PdAuIn₂ (P4/mmm, tetragonal) was studied in DFT-r2SCAN, where its theoretical band gap equals 0.00 eV.
Within DFT-r2SCAN, In3Al2N4Sb (R3m) is found to have a theoretical band gap of 0.00 eV.
Within DFT-PBEsol, YAu₂Ga₃ (P6/mmm, hexagonal) (using the YRh₂Ga₃ cell parameters) is found to have a theoretical band gap of 0.00 eV.
As measured, HfO2 (P21/c) has a band gap of 6.0 eV (monoclinic, approximate). Within LAK, monoclinic HfO2 (P21/c) is found to have a theoretical band gap of 4.75 eV.
HfSnGe₂O₈ (I4̄, tetragonal) was studied in DFT-HSE06, where its theoretical band gap equals 4.25 eV.
Sn₄TiS₄Se₆ (P3m1, trigonal) (+2.25% biaxial strain in (0001), no Poisson relaxation) was studied in HISS, where its theoretical band gap equals 1.41 eV.
In₂Ga₂P₃As (R3m, rhombohedral) (using the In₂Ga₂P₃Sb cell parameters) was studied in DFT (LDA), where its theoretical band gap equals 0.00 eV.
Within HISS, Zr2InAl (P4/mmm) (+1% biaxial strain in the (100) plane) is found to have a theoretical band gap of 0.00 eV.
Within DFT-HSE06, NaSnCl₃ (R3c, rhombohedral) is found to have a theoretical band gap of 4.40 eV.
Within DFT-PBEsol, WAlO₄ (C2/m, monoclinic) ((001) in-plane biaxial strain of +1%) is found to have a theoretical band gap of 1.07 eV.
Within DFT-HSE06, MgZnHg₂S₄ (I4̄2m, tetragonal) (using the MgCdHg₂S₄ cell parameters) is found to have a theoretical band gap of 1.66 eV.
TiSTe (P3̄m1, trigonal) ((0001) in-plane biaxial strain of -3%) was studied in DFT-HSE06, where its theoretical band gap equals 0.00 eV.
In the lab, PtCu3 (Pm-3m) shows a band gap of 0 eV (ordered L1_2, metallic, no gap). Within BLYP, L12 PtCu₃ is found to have a theoretical band gap of 0.00 eV.
As measured, Si0.5Ge0.5 (alloy, amorphous) has an optical gap of 1.43 eV (film, hydrogenated a-Si,Ge:H, about 50 at.% Ge, magnetron sputtered, Tauc plot). Within TASK, zinc-blende SiGe (F-43m) (+3.6% uniaxial strain along [001], other dimensions held) is found to have a theoretical band gap of 0.97 eV.
WMoRu5Cu (Amm2) (on the lattice of WMoRu5Ag) was studied in DFT-HSE06, where its theoretical band gap equals 0.00 eV.
Within DFT-HSE06, Mg₂Cd₄Se₃STe₂ (P1, triclinic) is found to have a theoretical band gap of 2.00 eV.
Measurements on Ag2ZnSiS4 (Pc) find an optical gap of 3.28 eV (at an unstated temperature, by diffuse reflectance spectroscopy). wurtz-kesterite Ag₂ZnSiS₄ was studied in LDA+U, where its theoretical band gap equals 1.57 eV.
Sc₂AlN₃ (P3̄m1, trigonal) ((0001) in-plane biaxial strain of -0.5%) was studied in HSEsol, where its theoretical band gap equals 1.32 eV.
Within r2SCAN+D3(BJ)-ATM+SOC, RhPt₅ (P4/mmm, tetragonal) is found to have a theoretical band gap of 0.00 eV.
YScGe₂O₇ (C2, monoclinic) ((001) in-plane biaxial strain of -2.4%) was studied in DFT-PBEsol, where its theoretical band gap equals 4.15 eV.
Within HSE03, Mg₆La₄CuAg (Fmm2, orthorhombic) is found to have a theoretical band gap of 0.00 eV.
Within DFT-HSE06, TlHPbF₆ (P1, triclinic) is found to have a theoretical band gap of 2.25 eV.
Li₂SrSe₂ (P3̄m1, trigonal) was studied in evGW0@PBEsol, where its theoretical band gap equals 4.52 eV.
Within DFT-HSE06, Ca2MoO5 (C2) (at 6 GPa) is found to have a theoretical band gap of 4.50 eV.
IrPd3Zn4 (P4/mmm) was studied in PBEsol+SOC, where its theoretical band gap equals 0.00 eV.
Within BEEF-vdW, InGaBi₂S₂ (Cm, monoclinic) (+3.38% shear deformation between [001] and [010]) is found to have a theoretical band gap of 0.49 eV.
Y₂O₂Te (I4/mmm, tetragonal) (uniaxial [100] strain of +0.8%) was studied in SCAN0, where its theoretical band gap equals 2.52 eV.
Within r2SCAN-L, Ga3Al5As4Sb4 (R3m) (remark: doubtful: the gap is so narrow that the bands may be crossed or inverted) is found to have a theoretical band gap of 0.12 eV.
cubic perovskite BaFeO₃ was studied in sX-LDA, where its theoretical band gap equals 0.00 eV.
Within PBEsol0, La₃GaO₆ (Cmc2₁, orthorhombic) (at 12 GPa) is found to have a theoretical band gap of 6.35 eV.
Pb₂Ti₃O₈ (C2/m, monoclinic) was studied in DFT-HSE06, where its theoretical band gap equals 3.15 eV.
V₂Ni₂PtPd (Pmm2, orthorhombic) ((100) in-plane biaxial strain of -1.5%) was studied in WC, where its theoretical band gap equals 0.00 eV.